DFT results

[PBE0] Nowotny–Juza lithium zinc phosphide, r²SCAN-relaxed geometry: theoretical direct gap Eg^dir = 3.22 eV
[r2SCAN meta-GGA] kesterite Cu2ZnGeS4 (I-4): a-axis length = 5.312 Å, lattice constant c = 10.541 Å; vs experiment: a = 5.342, c = 10.51 Å (X-ray diffraction)
[BLYP] BiTaO4 (Pnna): static relative permittivity = 46.0; vs experiment: BiTaO4 (phase not stated): static permittivity 43.5 (ceramic, microwave frequency)
[HISS] cubic Cs2TlAgBr6 (Fm-3m), at the r2SCAN+rVV10 geometry: theoretical VBM–CBM gap = 0.00 eV; vs experiment: band gap 0.95 eV (double perovskite, direct, parity-forbidden transition)
[AM05] Fe7C3 (Pnma): isotropic modulus of rigidity = 110 GPa, aggregate Young's modulus = 290 GPa, aggregate Poisson's ratio = 0.317, C11 = 389 GPa, C12 = 178 GPa, C13 = 191 GPa
[RPBE] LuCd4O(BO3)3 (Cm): atomic volume = 12.6 A^3/atom; vs experiment: volume 11.77 Å³/atom (293 K, diffraction)
[rev-vdW-DF2] Heusler Pd2HfAl: vL = 4.22 km s⁻¹, transverse sound velocity vt = 1.35 km s⁻¹, characteristic Debye temperature Θ = 180 K; vs experiment: Debye temperature 182 K (polycrystal, calorimetric, T³ term of the low-temperature heat capacity)
[DFT-LDA] cubic yttrium gallium garnet (Ia-3d): formation enthalpy = -2.91 eV per atom
[HSE06+D3] tetragonal holmium orthovanadate (I41/amd): atomic volume = 12.8 A^3/atom; vs experiment: volume 13.30 Å³/atom (diffraction)
[DFT-LDA] huanzalaite (magnesium tungstate): ω_max(Γ) with LO-TO splitting = 920 cm-1
[PBE+D3] thortveitite-type manganese(II) pyrophosphate (remark: D3 may have made this false; of the electrons alone, at long wavelengths): refractive index (RI) = 1.86, Δn = 0.0590; vs experiment: refractive index 1.695 (at 589 nm)
[r2SCAN0] α-Al2O3 (R-3c): a-axis length = 4.726 Å, lattice constant c = 12.909 Å; vs experiment: a = 4.76, c = 12.99 Å (corundum, room temperature or extrapolated to static limit)
[r2SCAN+D4] orthorhombic aluminium oxychloride (Pmmn): formation enthalpy = -2.68 eV per atom; vs experiment: formation enthalpy -2.746 eV/atom (powder, 298 K, solution calorimetry)
[PBE0] orthorhombic molybdenum diiodide (Cmce) (remark: it relaxed far from the starting structure): theoretical VBM–CBM gap = 3.36 eV
[r2SCAN0] orthorhombic aluminium oxyhydroxide (Pmn21): theoretical direct gap Eg^dir = 9.41 eV
[PBE+D3] matlockite-type SrClF (P4/nmm): B0 = 52 GPa; vs experiment: bulk modulus 61 GPa